Calculated properties

When Y$_4$Ru$_4$Ga (C2/m) (on the lattice of Y4Co4Ga) is calculated with DFT (r2SCAN), the bulk modulus B$_0$ is 112 GPa.
We ran r²SCAN0 on alpha-hexaboron monoxide and found that its computed lowest direct bandgap is 3.577 eV.
We ran DFT (PBEsol) on SrCaTi$_4$O$_{10}$ (P1) (-3% biaxial strain in the (100) plane) and found that its electron band mass is 1.14 m_0.
When MgLi$_2$SiS$_4$ (I$\bar{4}$2m) is calculated with PET-MAD-S 1.6 (machine-learned potential), the enthalpy of formation is -1.36 eV atom⁻¹.
We ran r²SCAN+D3(BJ) on NaHO (P4/nmm) and found that its mean atomic volume is 9.7 Å³/atom. Experimentally, NaHO (P21/m) has a volume of 10.98 Å³/atom (diffraction).
We ran HSE06+D3 on krypton (Kr) (R$\bar{3}$m) and found that its computed energy gap is 8.65 eV. In the lab, Kr (solid) shows a band gap of 11.6 eV (direct).
We ran DFT (PBEsol) on WIrNi$_2$ (I4/mmm) and found that its mean atomic volume is 12.6 Å³/atom.
When Hf$_6$TiMnPd$_4$ (I4mm) (+1.5% shear strain between [110] and [001]) is calculated with PET-OMat-S (machine-learned potential) (remark: not the ground state), the E$_{strain}$ is 0.773 meV atom⁻¹ and the shear component of the stress tensor is 0.897 GPa.
We ran SCAN on Ba$_2$CdSeO$_6$ (Fm$\bar{3}$m) and found that its enthalpy of formation is -1.99 eV atom⁻¹.
When germanium (Ge) (P4$_3$2$_1$2) is calculated with SevenNet-0 (machine-learned potential), the shear modulus (VRH average) is 9.18 GPa, the polycrystalline Young's modulus (Hill) is 25.57 GPa, the elastic constant C$_{11}$ is 63.49 GPa, the elastic constant C$_{12}$ is 44.80 GPa, the elastic constant C$_{13}$ is 31.82 GPa and the elastic constant C$_{33}$ is 38.07 GPa. As measured, Ge (Fd-3m) has a shear modulus of 56.46 GPa and a Young's modulus of 132 GPa.
We ran DFT (r2SCAN) on Rb$_2$LaYTe$_4$ (P2/m) (remark: doubtful) and found that its electron band mass is 0.54 m_0.
We ran DFT (PBEsol) on RbCuAlF$_6$ (P312) and found that its mean atomic volume is 15.5 Å³/atom.
When Co$_4$Zn (I4/m) (spins parallel) is calculated with rVV10, the net magnetic moment μ is 1.21 Bohr magnetons per atom.
When calcium ferrite-type CaAl$_2$O$_4$ (at 12 GPa) is calculated with LC-ωPBE, the computed energy gap is 12.69 eV.
We ran DFT (PBEsol) on RbTeO$_4$F (P$\bar{1}$) and found that its enthalpy of formation is -0.99 eV atom⁻¹.
We ran vdW-DF-C09 on ScCoC2 (Amm2) (remark: doubtful) and found that its Fermi-surface average of v$_F$ is 2.429 10⁵ m/s.
We ran DFT (r2SCAN) on Ni5GaP (P4/mmm) (-1.6% biaxial strain in the (100) plane) and found that its c-axis length is 6.061 Å, its crystallographic density D$_x$ is 8.451 g/cm3, its ⟨d$_{NN}$⟩ is 2.278 Å, its minimum first-shell coordination distance d$_{min}$ of P is 2.183 Å, its largest P–ligand distance in the first coordination shell is 2.223 Å and its lattice strain Δd/d$_0$ of the (100) planes is 1.553 %.
When In$_2$Ga$_3$As$_2$Bi$_3$ (Imm2) (-1.5% biaxial strain in the (001) plane) is calculated with SOGGA, the DOS near E$_F$ (about ±0.2 eV) is 0.122 states/eV per atom.
When C$_8$H$_{18}$N$_2$O$_4$ (C2/m) (at 1 GPa) is calculated with GW (G0W0 from r²SCAN), the computed lowest direct bandgap is 8.272 eV.
We ran DFT (r2SCAN) on MgSbF$_5$ (Immm) and found that its mean atomic volume is 14.6 Å³/atom.
When beta-As2Te3 (R-3m) (+2.4% uniaxial strain along [0001], other dimensions held) is calculated with r²SCAN+D3(BJ), the computed energy gap is 0.34 eV. In experiments on unstrained As2Te3 (amorphous), the optical gap is 0.83 eV (298 K, from (αħω)^1/2 extrapolation).
We ran r²SCAN+D3(BJ) on Ga$_2$TeSe (P6$_3$mc) (remark: without LO-TO splitting) and found that its highest-frequency Γ mode without LO–TO splitting is 299 cm-1.
When SbAlI6 (C2/m) is calculated with r²SCAN+D3(BJ), the mean atomic volume is 43.0 Å³/atom. Experimentally, it has a volume of 43.04 Å³/atom (diffraction).
When CdIn$_2$SiO$_6$ (R3) (+4.5% uniaxial strain along [0001]) is calculated with GW (G0W0 from r²SCAN), the computed energy gap is 2.65 eV.